First-principles data

| compound | space group | case | theory | remark | result | expt. |
|---|---|---|---|---|---|---|
| F₇PSr | P-1 | hole-type charge carriers | r2SCAN with spin–orbit coupling | - | S at carrier concentration 1e+18 cm⁻³ and T = 900 K 793 uV/K; S at carrier concentration 1e+19 cm⁻³ and T = 900 K 595 uV/K; S at carrier concentration 1e+20 cm⁻³ and T = 900 K 397 uV/K; S at carrier concentration 1e+21 cm⁻³ and T = 900 K 201 uV/K | - |
| Ba₂CuO₆Te | P-1 | - | hybrid DFT (HSE06) | - | electronic part of the relative permittivity (εel) 3.92; optical refractive index 1.98; birefringence Δn 0.087; reflectivity below the band gap 0.108; electronic polarizability αe 16.7 Å³ per formula unit | - |
| pilsenite (Bi₄Te₃) | - | - | r2SCAN with spin–orbit coupling | The undoped crystal's own electrons and holes change the coefficient by 10 μV/K or more up to 10¹⁹ per cm³ at 300 K, up to 10²⁰ at 600 K and up to 10²⁰ at 900 K, and the second set's often at heavier doping and lower temperature too. Those values, of which some even have their sign reversed, hang on the overlap, and on giving electrons and holes the same relaxation time. r2SCAN can close a real gap | intrinsic Seebeck coefficient along the a axis at 300 K -87 uV/K; intrinsic Seebeck coefficient along the a axis at 600 K -65 uV/K; intrinsic Seebeck coefficient along the a axis at 900 K -45 uV/K; Sc (undoped, 300 K) -115 uV/K; Sc (undoped, 600 K) -116 uV/K; Sc (undoped, 900 K) -98 uV/K | - |
| Mn₂PtSe₆ | C2/m | for T = 600 K | r2SCAN+rVV10 | - | phonon thermal conductivity (κph) 8.0 W m⁻¹ K⁻¹; isotopically pure lattice thermal conductivity 8.1 W m⁻¹ K⁻¹; κL at 100 nm grain size 5.3 W m⁻¹ K⁻¹; lattice thermal diffusivity αL 4.3 mm²/s; isochoric heat capacity per unit volume 1.85 MJ/(m³ K); Cv-weighted anharmonic phonon linewidth as % of frequency 1.3 | - |
| C₆CoN₆NaRb₂ | P2₁/c | - | DFT (r2SCAN) | without LO-TO splitting | ω_max(Γ) 2214 1/cm | - |
| MgO₆Pd₂Pt | Cmmm | for T = 600 K | DFT (r2SCAN) | - | lattice thermal conductivity along the a axis within a single 100 nm grain 6.5 W m⁻¹ K⁻¹; intragrain lattice thermal conductivity along b for a grain size of 100 nm 6.1 W m⁻¹ K⁻¹; c-axis lattice thermal conductivity of a single 100 nm grain 8.1 W m⁻¹ K⁻¹ | - |
| CsFeS2 | Immm | - | r2SCAN+rVV10 and HSE06 | - | ν of the strongest IR band 314 1/cm; IR intensity of the most intense mode 358 km/mol; sum of infrared (IR) band intensities 667 km/mol; ωLO,max 401 1/cm | - |
| Nd₂O₄SeSi | Pbcm | for T = 600 K | DFT (r2SCAN) | - | lattice thermal conductivity along the a axis within a single 100 nm grain 1.2 W m⁻¹ K⁻¹; intragrain lattice thermal conductivity along b for a grain size of 100 nm 1.6 W m⁻¹ K⁻¹; c-axis lattice thermal conductivity of a single 100 nm grain 1.1 W m⁻¹ K⁻¹ | - |
| Li2CaSiO4 | I-42m | - | DFT (r2SCAN) | - | ν of the strongest IR band 889 1/cm; IR intensity of the most intense mode 1505 km/mol; sum of infrared (IR) band intensities 4802 km/mol; ωLO,max 1002 1/cm | - |
| AlLaSi₂ | P-3m1 | - | DFT (r2SCAN) | - | ρ (I ∥ a) at 300 K 20 μΩ cm; c-axis resistivity at 300 K 180 μΩ cm | - |
| B₂O₆RbSb | Cc | - | DFT (r2SCAN) | - | total (electronic + ionic) dielectric constant 6.8 | - |
| PtSn₄ | Ccce | - | DFT (r2SCAN) | - | vibrational Helmholtz free energy at 50 K 18 meV atom⁻¹; vibrational Helmholtz free energy at 100 K 11 meV atom⁻¹; vibrational Helmholtz free energy at 200 K -18 meV atom⁻¹; vibrational Helmholtz free energy at 298 K -59 meV atom⁻¹; vibrational Helmholtz free energy at 600 K -228 meV atom⁻¹; vibrational Helmholtz free energy at 1000 K -513 meV atom⁻¹ | - |
| Lu₂Se₃ (lutetium(III) selenide) | Fddd | for T = 600 K | r2SCAN+rVV10 | - | phonon thermal conductivity (κph) 1.6 W m⁻¹ K⁻¹; isotopically pure lattice thermal conductivity 1.6 W m⁻¹ K⁻¹; κL at 100 nm grain size 1.1 W m⁻¹ K⁻¹; lattice thermal diffusivity αL 1.0 mm²/s; isochoric heat capacity per unit volume 1.55 MJ/(m³ K); Cv-weighted anharmonic phonon linewidth as % of frequency 2.4 | - |
| BrCl₅HfRb₂ | I4mm | - | r2SCAN+rVV10 | - | vibrational Helmholtz free energy at 50 K 22 meV atom⁻¹; vibrational Helmholtz free energy at 100 K 15 meV atom⁻¹; vibrational Helmholtz free energy at 200 K -14 meV atom⁻¹; vibrational Helmholtz free energy at 298 K -54 meV atom⁻¹; vibrational Helmholtz free energy at 600 K -221 meV atom⁻¹; vibrational Helmholtz free energy at 1000 K -501 meV atom⁻¹ | - |
| CaFe₂As₂ (Ca122) | I4/mmm | - | DFT (r2SCAN) | In frozen waves, with the same functional and other k-points, the mode nearest to the one at 239 cm⁻¹ lies at 228, so that frequency is doubtful; In frozen waves, with the same functional and other k-points, the mode nearest to the one at 266 cm⁻¹ lies at 254, so that frequency is doubtful | percent a-axis strain at 1% volumetric strain 0.24; Δc/c (%) per 1% ΔV/V 0.52 | - |
| MgMnO2 | R-3m | at 300 K | r2SCAN+U | - | heat-carrier mean free path (median) 27 nm; median heat-carrier speed 4.3 km/s; median phonon scattering time for heat-carrying modes 6.0 ps | - |
| BaO₂Pt | Cmcm | hole-type charge carriers | HSE06 with spin–orbit coupling | - | (S²σ/τ)_max at T = 300 K 42 ×10¹⁰ W/(m K² s); (S²σ/τ)_max at T = 600 K 61 ×10¹⁰ W/(m K² s); (S²σ/τ)_max at T = 900 K 71 ×10¹⁰ W/(m K² s) | - |
| SeS₂ (selenium disulfide) | P1 | - | r2SCAN+rVV10 and r2SCAN | - | ν of the strongest IR band 207 1/cm; IR intensity of the most intense mode 8.22 km/mol; sum of infrared (IR) band intensities 37.7 km/mol; ωLO,max 461 1/cm | - |
| hexagonal titanium diboride | - | - | r2SCAN with spin–orbit coupling | The undoped crystal's own electrons and holes change the coefficient by 10 μV/K or more up to 10²¹ per cm³ at 300 K, up to 10²¹ at 600 K and up to 10²¹ at 900 K, and the second set's often at heavier doping and lower temperature too. Those values, of which some even have their sign reversed, hang on the overlap, and on giving electrons and holes the same relaxation time. r2SCAN can close a real gap | intrinsic conductivity normalised by the relaxation time τ at 300 K 280 ×10¹⁸ per Ω m s; intrinsic conductivity normalised by the relaxation time τ at 600 K 280 ×10¹⁸ per Ω m s; intrinsic conductivity normalised by the relaxation time τ at 900 K 280 ×10¹⁸ per Ω m s | - |
| WP2 | Cmc21 | - | DFT (r2SCAN) | - | nearest-neighbour spacing d(P–P) 2.16 Å; dNN(W–P) 2.49 Å | - |
| GdVO4 | I41/amd | at 300 K | DFT (r2SCAN) | - | phonon thermal conductivity (κph) 8.1 W m⁻¹ K⁻¹; isotopically pure lattice thermal conductivity 8.1 W m⁻¹ K⁻¹; κL at 100 nm grain size 5.4 W m⁻¹ K⁻¹; lattice thermal diffusivity αL 3.6 mm²/s; isochoric heat capacity per unit volume 2.26 MJ/(m³ K); Cv-weighted anharmonic phonon linewidth as % of frequency 2.0 | thermal conductivity 12.3 W/(m K) (along c, 300 K, steady-state longitudinal heat flow) |
| O₈RbS₂Sc | P-3m1 | electron transport | HSE06 with spin–orbit coupling | - | (S²σ/τ)_max at T = 300 K 6.2 ×10¹⁰ W/(m K² s); (S²σ/τ)_max at T = 600 K 13 ×10¹⁰ W/(m K² s); (S²σ/τ)_max at T = 900 K 25 ×10¹⁰ W/(m K² s) | - |
| TiNb(PO₄)₃ (niobium titanium phosphate) | R3c | - | DFT (r2SCAN) | - | r.m.s. amplitude of thermal vibration of Ti along the c-axis at T = 298 K 0.073 Å; rms displacement of Ti perpendicular to c at 298 K 0.069 Å; r.m.s. amplitude of thermal vibration of Nb along the c-axis at T = 298 K 0.068 Å; rms displacement of Nb perpendicular to c at 298 K 0.064 Å; r.m.s. amplitude of thermal vibration of P along the c-axis at T = 298 K 0.080 Å; rms displacement of P perpendicular to c at 298 K 0.071 Å | - |
| ZnMnInS4 | Imma | - | DFT (r2SCAN) | - | one-dimensional rms displacement of Zn atoms at 0 K 0.048 Å; one-dimensional rms displacement of Mn atoms at 0 K 0.046 Å; one-dimensional rms displacement of In atoms at 0 K 0.041 Å; one-dimensional rms displacement of S atoms at 0 K 0.052 Å | - |